Q: What does HSE06@PBE give for Ga₄Br₇ (R-3m, #166)?
A: The calculated minimum direct band gap is 2.914 eV.

Task: estimate the PBE+D3 result for Li₂O (Fm-3m, #225).
Answer: average volume per atom 8.1 Å³/atom
When it is measured, the volume is 8.18 Å³/atom (diffraction).

Q: What does PET-MAD-S 1.6 (machine-learned potential) give for CoNiSi₄ (P4/mmm, #123) (+0.75% uniaxial strain along [001])?
A: The average volume per atom is 12.7 Å³/atom.

Task: estimate the AM05 result for Y₂Cl₃ (C2/m, #12) (+1.2% biaxial strain in the (001) plane) (remark: doubtful).
Answer: electron effective mass 1.61 mₑ

Task: estimate the DFT-PBEsol result for Mn₂CuAl (Pmmm, #47).
Answer: average volume per atom 12.4 Å³/atom

Task: estimate the DFT-PBEsol result for Mn (Im-3m, #229) (remark: not the ground state).
Answer: net spin moment 0.76 Bohr magnetons per atom

Q: What does PET-MAD-S 1.6 (machine-learned potential) give for Ta₂CSi (Pmm2, #25)?
A: The E_f is -0.27 eV atom⁻¹.

Task: estimate the HSE06@PBE result for SnGe4Te5 (Cm) (+2.4% biaxial strain in the (001) plane, other dimensions held) (remark: doubtful: the step to a band edge, which was taken from another method's bands, may not hold here).
Answer: calculated band gap 0.84 eV

Q: What does DFT-HSE06 give for ordered Cd₀.₅Zn₀.₅S (P3m1, #156)?
A: The calculated minimum direct band gap is 2.305 eV.

Q: What does rVV10+SOC give for RbGeI3 (Pm-3m)?
A: The calculated band gap is 0.36 eV.

Task: estimate the revPBE result for Hf₃SiO₈ (Immm, #71).
Answer: calculated band gap 2.63 eV

Q: What does MACE-MPA-0 (machine-learned potential) give for Mo₆Cu₇ (R-3m, #166) (remark: without LO-TO splitting)?
A: The highest Γ-point phonon frequency is 325 cm-1.